inverse spinel magnesium indium oxide in P4_122 was studied in r²SCAN, where its no equals 2.005 and its refractive index for light polarized along the c axis equals 2.002.

Within r²SCAN, TiHf3Ba4O12 in Amm2 is found to have a na of 2.132, a refractive index nb (E ∥ b) of 2.121 and a refractive index for light polarized along the c axis of 2.094.

Bi6ZrO16P2 in C2 was studied in r²SCAN, where its n for E ∥ (θ = 83° from z, φ = 180° from x) equals 2.091, its refractive index nb (E ∥ b) equals 2.179 and its n for E ∥ (θ = 7° from z, φ = 0° from x) equals 2.214.

Within r²SCAN, Ba2AgCuS2F2 in P-4m2 is found to have a no of 2.286 and a refractive index for light polarized along the c axis of 2.008.

Within r²SCAN, chalcopyrite CaGeN2 is found to have a no of 2.301 and a refractive index for light polarized along the c axis of 2.230.

I-Cu2WS4 in I-42m was studied in r²SCAN, where its no equals 2.652 and its refractive index for light polarized along the c axis equals 2.204.

BaSrCu2S2F2 in P4mm was studied in r²SCAN, where its no equals 2.346 and its refractive index for light polarized along the c axis equals 2.002.

Within r²SCAN and r²SCAN+rVV10, SnCuLa3Se7 in P6_3 is found to have a no of 2.857 and a refractive index for light polarized along the c axis of 2.825.

Experiment gives In0.5Al0.5P (alloy, F-43m) a refractive index of 2.9251 (film, at 1735.21 nm, spectroscopic ellipsometry at 1.735 µm). Within r²SCAN, ordered In0.5Al0.5P in I-42d is found to have a no of 2.913 and a refractive index for light polarized along the c axis of 2.866.

Within r²SCAN, SrGeOS2 in P2_12_12_1 is found to have a na of 1.903, a refractive index nb (E ∥ b) of 2.031 and a refractive index for light polarized along the c axis of 2.000.

Within r²SCAN and r²SCAN+rVV10, AlGaSeS in P3m1 is found to have a no of 2.533 and a refractive index for light polarized along the c axis of 2.200.

Within r²SCAN, SrAlON in Pca21 is found to have a na of 1.947, a refractive index nb (E ∥ b) of 1.995 and a refractive index for light polarized along the c axis of 1.950.

Within r²SCAN, CaBi2Ta2O9 (calcium bismuth tantalate) in Cmc2_1 is found to have a na of 2.269, a refractive index nb (E ∥ b) of 2.293 and a refractive index for light polarized along the c axis of 2.275.

ZrYF7 in P2_1 was studied in r²SCAN, where its n for E ∥ (θ = 77° from z, φ = 0° from x) equals 1.485, its refractive index nb (E ∥ b) equals 1.492 and its refractive index for light polarized along the c axis equals 1.497.

Mo3WSe2S6 in P-6m2 was studied in r²SCAN, where its no equals 3.845 and its refractive index for light polarized along the c axis equals 2.442.

Experimentally, SnS (orthorhombic) has a refractive index of 3.6 (single crystal, infrared, extrapolated to zero wavelength, excluding lattice and free-carrier parts, infrared reflection). Within r²SCAN and r²SCAN+rVV10, SnS (tin(II) sulfide) in Cmc2_1 is found to have a na of 3.406, a refractive index nb (E ∥ b) of 3.403 and a refractive index for light polarized along the c axis of 3.565.

Within r²SCAN, alpha-quartz-type gallium orthoarsenate is found to have a no of 1.698 and a refractive index for light polarized along the c axis of 1.726.

Ag2WS4 (silver tungsten sulfide) in P-42m was studied in r²SCAN, where its no equals 2.307 and its refractive index for light polarized along the c axis equals 2.073.

When LaP3O9 (amorphous) is measured, the refractive index is 1.6 (at 546.1 nm). LaP3O9 (lanthanum metaphosphate) in C222_1 was studied in r²SCAN, where its na equals 1.651, its refractive index nb (E ∥ b) equals 1.639 and its refractive index for light polarized along the c axis equals 1.597.

Within r²SCAN, AlNb3P6O24 in R3 is found to have a no of 1.811 and a refractive index for light polarized along the c axis of 1.772.

Within r²SCAN, Ag3PS4 (silver tetrathiophosphate) in Pmn2_1 is found to have a na of 2.521, a refractive index nb (E ∥ b) of 2.521 and a refractive index for light polarized along the c axis of 2.572.

Within r²SCAN and r²SCAN+rVV10, ordered MgTe0.5S0.5 in R3m is found to have a no of 2.129 and a refractive index for light polarized along the c axis of 2.108.

Zn2HgMg2Se5 in I-4m2 was studied in r²SCAN, where its no equals 2.485 and its refractive index for light polarized along the c axis equals 2.401.

Within r²SCAN, Ga2TeSe2 in Cc is found to have a n for E ∥ (θ = 72° from z, φ = 0° from x) of 2.685, a refractive index nb (E ∥ b) of 2.695 and a n for E ∥ (θ = 18° from z, φ = 180° from x) of 2.780.

Within r²SCAN, orthorhombic SiP in Cmc21 is found to have a na of 3.113, a refractive index nb (E ∥ b) of 3.001 and a refractive index for light polarized along the c axis of 2.577.

Within r²SCAN and r²SCAN+rVV10, ordered Mg0.25Cd0.75Te in Amm2 is found to have a na of 2.597, a refractive index nb (E ∥ b) of 2.589 and a refractive index for light polarized along the c axis of 2.589.

As measured, La3Ga5SiO14 (P321) has a refractive index of 1.91 (single crystal, along c, typical value). As measured, La3Ga5SiO14 (langasite, P321) has a refractive index of 1.909 (single crystal, at 589 nm, in the basal plane, 298 K). Within r²SCAN, La3Ga5SiO14 (lanthanum gallium silicate) in P3 is found to have a no of 1.924 and a refractive index for light polarized along the c axis of 1.932.

Within r²SCAN, Y7LuO12 in I2_12_12_1 is found to have a na of 1.940, a refractive index nb (E ∥ b) of 1.941 and a refractive index for light polarized along the c axis of 1.939.

Within r²SCAN and r²SCAN+rVV10, MgCaBaAs2 in Cmc2_1 is found to have a na of 2.844, a refractive index nb (E ∥ b) of 2.861 and a refractive index for light polarized along the c axis of 2.827.

Within r²SCAN, Al2ZnTe2Se2 in P1 is found to have a n for E ∥ (θ = 83° from z, φ = 179° from x) of 2.543, a n for E ∥ (θ = 54° from z, φ = 85° from x) of 2.557 and a n for E ∥ (θ = 37° from z, φ = −82° from x) of 2.603.

Ba5Sb2O10 in Cmc21 was studied in r²SCAN, where its na equals 1.904, its refractive index nb (E ∥ b) equals 1.920 and its refractive index for light polarized along the c axis equals 1.989.

Zr3PrF15 in R3m was studied in r²SCAN, where its no equals 1.560 and its refractive index for light polarized along the c axis equals 1.559.